[r2SCAN+U] MgFeF5 (space group C2/c): computed smallest direct gap = 3.62 eV
[HSE06 hybrid DFT] As2 Ba1 Hg1 Mg1 (space group #156): computed smallest direct gap = 0.19 eV
[HSE06 hybrid DFT] Bi1 Cs2 F6 Li1 (space group #225): computed smallest direct gap = 6.84 eV
[HSE06 hybrid DFT] Li1 O1 Rb1 (space group #62): computed smallest direct gap = 3.90 eV
[HSE06 hybrid DFT] Li2Sr2W3O12 (space group P1): computed smallest direct gap = 5.99 eV, ρ = 5.44 g/cm³, E_compound − E_competing phases = 41 meV/atom
[HSE06 hybrid DFT] AgAuS (space group P4122): computed smallest direct gap = 2.76 eV
[HSE06 hybrid DFT] PtAu2Br6 (space group C2/m): computed smallest direct gap = 1.74 eV
[r2SCAN+rVV10] CoSeBr2 (space group Fdd2): computed smallest direct gap = 0.60 eV
[HSE06 hybrid DFT] Ba2 I6 Pb1 (space group #189): computed smallest direct gap = 3.58 eV
[HSE06 hybrid DFT] B1 K1 S6 Si2 (space group #1): computed smallest direct gap = 4.25 eV
[r2SCANh] LiBO2 (space group R-3m): computed smallest direct gap = 6.11 eV, ρ = 2.03 g/cm³, E_compound − E_competing phases = 270 meV/atom; vs experimental value: LiBO2 (P21/c): optical gap 7.56 eV (vacuum-UV transmission cutoff), density 2.18 g/cm³
[HSE06 hybrid DFT] N2O3 (space group P21/m): computed smallest direct gap = 2.26 eV
[r2SCAN+U+rVV10] Ba2MnSbO6 (space group I4/mmm): computed smallest direct gap = 1.12 eV
[r2SCAN+rVV10] Mg2 N5 S2 Sm3 (space group #99) (remark: 4f levels left out): computed smallest direct gap = 0.24 eV
[HSE06 hybrid DFT] As1 K1 Mn4 Te3 (space group #107): computed smallest direct gap = 0.71 eV
[HSE06 hybrid DFT] Ba4 Cs2 I9 (space group #2): computed smallest direct gap = 0.43 eV